Task: estimate the r²SCAN result for tetragonal CaMg<sub>2</sub>Ni<sub>2</sub> [No. 139].
Answer: volume 18.9 Å³ per atom

Task: estimate the r2SCAN+rVV10 result for cubic MgZrIrAl [No. 216].
Answer: volume 16.4 Å³ per atom

Q: What does GGA-PBEsol give for rock-salt MgSe [Fm-3m] (-1% biaxial strain in the (001) plane)?
A: The volume is 19.9 Å³ per atom.

Task: estimate the GAM result for tetragonal Zr<sub>6</sub>WPt [No. 139].
Answer: volume 21.1 Å³ per atom

Task: estimate the rigid-ion Morse (force field) result for rhombohedral MgZnO<sub>2</sub> [No. 160] (+1.2% biaxial strain parallel to (10-10)).
Answer: volume 12.0 Å³ per atom

Q: What does r²SCAN give for cubic MgScPdCu [No. 216]?
A: The volume is 16.5 Å³ per atom.

Task: estimate the r²SCAN result for TaAg2 [Cmcm].
Answer: volume 17.2 Å³ per atom

Q: What does HISS give for tetragonal MnCu [No. 123]?
A: The volume is 14.5 Å³ per atom.

Task: estimate the HSE result for orthorhombic Ba<sub>2</sub>Cd<sub>3</sub>AuGe<sub>4</sub> [No. 21].
Answer: volume 24.4 Å³ per atom

Q: What does r2SCAN+D3(BJ) give for Sr2GeO4 [Fddd]?
A: The volume is 15.9 Å³ per atom.

Q: What does PBE0 give for rhombohedral Ga<sub>5</sub>PAsSb<sub>3</sub> [No. 160]?
A: The volume is 25.9 Å³ per atom.

Q: What does GGA-PBEsol give for trigonal lanthanum yttrium oxide (LaYO<sub>3</sub>) [No. 156]?
A: The volume is 14.6 Å³ per atom.

Task: estimate the GFN1-xTB (tight binding) result for TiS [P-6m2].
Answer: volume 15.7 Å³ per atom
Measurements on TiS (R-3m) find a volume of 14.86 Å³/atom (diffraction).

Task: estimate the PBEsol+D4 result for tetragonal Na<sub>2</sub>MgSiSe<sub>4</sub> [No. 121].
Answer: volume 21.9 Å³ per atom

Task: estimate the SCAN+rVV10 result for monoclinic ZrPt<sub>2</sub>Se<sub>5</sub>Te [No. 8].
Answer: volume 24.2 Å³ per atom

Task: estimate the r2SCAN+SOC result for rhombohedral Nb<sub>4</sub>Rh [No. 166].
Answer: volume 17.1 Å³ per atom